First-principles data

Compound	Space group	Case	Theory	Remark	Result	experiment
SnSiO4	P-3m1	-	MACE-MPA-0+D3(BJ) (machine-learned potential)	-	lowest optical phonon at the zone centre (negative if imaginary) -239.1 cm⁻¹	-
InAlP2	P3m1	-	PBEsol	-	shear modulus (Hill average) 36.97 GPa; Young's modulus (Hill average) 95.36 GPa; elastic constant C11 128.4 GPa; elastic constant C12 54.02 GPa; elastic constant C13 40.72 GPa	-
Cd2TiSnO6 (cadmium titanium tin oxide)	R3, No. 146	+1% (0001) biaxial strain	PBEsol	-	theoretical smallest direct gap 2.222 eV	-
InAlO3 (indium aluminum oxide)	R3m, No. 160	-1% (11-20) biaxial strain	HSE06@PBE	-	theoretical band gap 3.92 eV	-
ordered Sr0.5Ca0.5F2	Fd-3m, No. 227	-	PBEsol	-	formation energy -3.95 eV/atom	-
PbSnO2 (lead tin oxide)	-	two-dimensional crystal, +0.75% uniaxial strain along the shortest lattice vector	LDA	doubtful	electron affinity 3.10 eV	-
MnZn3	Pm-3m	-	SevenNet-0 (machine-learned potential)	not the ground state	shear modulus (Hill average) 18.81 GPa; Young's modulus (Hill average) 51.94 GPa; elastic constant C11 89.80 GPa; elastic constant C12 63.53 GPa; elastic constant C44 23.94 GPa; Poisson's ratio (Hill average) 0.380	-
intermetallic GdNdRh2Cd2	Pnma, No. 62	-	PBE+U	-	volume 22.1 Å³/atom	-
rock salt AgBr	-	-	r2SCAN	-	volume 24.2 Å³/atom	volume = 24.04 Å³/atom (diffraction)
rutile SnO2	P42/mnm	-	LAK	-	volume 12.2 Å³/atom	volume = 11.92 Å³/atom (diffraction)
intermetallic AuPt	P4/mmm, No. 123	-	CHGNet 0.3.0 (machine-learned potential)	-	shear modulus (Hill average) 26.55 GPa; Young's modulus (Hill average) 76.39 GPa; elastic constant C11 264.2 GPa; elastic constant C12 184.8 GPa; elastic constant C13 192.7 GPa; elastic constant C33 212.4 GPa	-
PbSn3O4 (lead tin oxide)	-	two-dimensional crystal, +2.4% uniaxial strain along the shortest lattice vector	LDA	doubtful	ionization energy 4.87 eV	-
Cu2AgF4 (copper silver fluoride)	Cmmm, No. 65	-	PBE	-	formation energy -1.14 eV/atom	-
Bi2S3 (bismuth sulfide)	-	two-dimensional crystal, biaxially strained in plane by -2%	PBEsol+D3(BJ)	-	electron affinity 4.22 eV	-
B2 ScRu	Pm-3m, No. 221	ε = +3% along [110], all other strain components zero	PBEsol	without LO-TO splitting	highest zone-center phonon frequency 216 cm-1	-
BaNCTeCl	P21/m, No. 11	+1.2% (100) biaxial strain	PW91	-	mean electron effective mass 1.49 m_e	-
ordered Ta1.5Nb1.5C2	P3m1, No. 156	-	rSCAN	doubtful: it includes the strain energy of another functional's geometry	formation energy -0.50 eV/atom	-
Mg2CdZnTe4	Pm	-	PBE	-	lowest optical phonon at the zone centre (negative if imaginary) 33.00 cm⁻¹; mean electronic relative permittivity 6.888	-
Ga6Te3Se2S	-	two-dimensional crystal, biaxially strained in plane by +3%	PBE	-	energy relative to the unstrained cell 11.34 meV/atom; mean in-plane stress, positive in tension 1.591 N/m	-
MgCdBr4	-	sheet	LDA	-	ionization energy 7.23 eV	-
intermetallic VCo2	P-3m1, No. 164	with the lattice vectors of VCr2	PBE	-	density of states at the Fermi level 1.401 states/eV per atom; mean Fermi velocity 2.044 10⁵ m/s; spin polarisation near the Fermi level -25.19 %; largest spin moment on one atom 1.090 μB	-
intermetallic MnPtCo2	P4mm, No. 99	-	PBE	-	volume 12.7 Å³/atom	-
PbSb2Te4	R-3m	+4.5% biaxial strain in the (0001) plane, other dimensions held	LDA	doubtful: the gap is so narrow that the bands may be crossed or inverted	theoretical smallest direct gap 0.088 eV	-
intermetallic CoAl3	P4/mmm, No. 123	[100] axis strained uniaxially by -1.2%	PET-OMat-S (machine-learned potential)	-	energy relative to the unstrained cell 1.185 meV/atom; uniaxial stress, positive in tension -2.296 GPa	-